{"formula": "WCa2SrO6", "sg": "No. 7", "xc": "PBE0", "calculated lowest direct bandgap [eV]": 5.66, "calculated E_gap with SO coupling [eV]": 5.49, "mass density [g/cm^3]": 5.57}
{"formula": "Al2Sr3N4", "sg": "No. 52", "xc": "HSE06 hybrid DFT", "formation energy per atom [eV/atom]": -1.04}
{"formula": "Sc2Zr3N6", "sg": "C2/m", "xc": "r2SCAN meta-GGA", "volume per atom [A^3/atom]": 12.8}
{"formula": "MoLaO4Br", "sg": "No. 2", "case": "start: HSE06", "xc": "G0W0 from HSE06", "minimum direct G0W0 band gap (HSE06 starting point) [eV]": 5.31, "G0W0 offset of the lowest direct gap above the band gap (HSE06 starting point) [eV]": 0.46}
{"formula": "La2AsP2", "sg": "No. 129", "xc": "rev-vdW-DF2", "volume per atom [A^3/atom]": 24.8}
{"formula": "rock-salt SnTe", "sg": "Fm-3m", "experimental value": "band gap = 0.3 eV (0 K), density = 6.48 g/cm³", "xc": "HSEsol", "calculated lowest direct bandgap [eV]": 0.07, "mass density [g/cm^3]": 6.59, "decomposition energy (negative if stable) [meV per atom]": -50}
{"formula": "HfTeSe", "sg": "No. 156", "xc": "r²SCAN+rVV10", "formation energy per atom [eV/atom]": -1.25}
{"formula": "RhFeSi", "sg": "No. 164", "xc": "r²SCAN+rVV10", "magnetic moment per atom [μ_B/atom]": 0.95}
{"formula": "Tc3CaBa4O12", "sg": "No. 166", "xc": "the learned potential PET-MAD, at its own relaxed structure and not DFT's", "MLIP-relaxed volume [A^3/atom]": 14.60, "formation energy from a machine learning potential at its own optimized geometries [eV/atom]": -2.472, "machine-learned force field energy above the hull of competing phases at MLFF-optimised geometries [meV per atom]": 45}
{"formula": "SnKAs", "sg": "No. 186", "experimental value": "volume = 31.13 Å³/atom (diffraction)", "xc": "DFT (PBE)", "volume per atom [A^3/atom]": 33.0}
{"formula": "BiZnSrSb", "sg": "No. 62", "xc": "r2SCAN meta-GGA", "mass density [g/cm^3]": 6.87, "decomposition energy (negative if stable) [meV per atom]": 14, "atomization energy per atom [eV/atom]": 2.66, "DOS at the Fermi level [per eV per atom]": 0.083}
{"formula": "CsBi2BS5", "sg": "P21/m", "xc": "HSE06 hybrid DFT", "calculated lowest direct bandgap [eV]": 2.55}
{"formula": "TlCu2O4", "sg": "I41/a", "xc": "DFT (PBE)", "formation energy per atom [eV/atom]": -0.56}
{"formula": "AgCsSe", "sg": "No. 63", "xc": "DFT (PBE)", "mass density [g/cm^3]": 3.71, "atomization energy per atom [eV/atom]": 2.68}
{"formula": "BiKTe2", "sg": "No. 166", "xc": "DD-r²SCANH with spin-orbit coupling", "calculated Eg [eV]": 1.00}
{"formula": "PtBaTe", "sg": "No. 194", "xc": "DFT (PBE)", "magnetic moment per atom [μ_B/atom]": 0.00}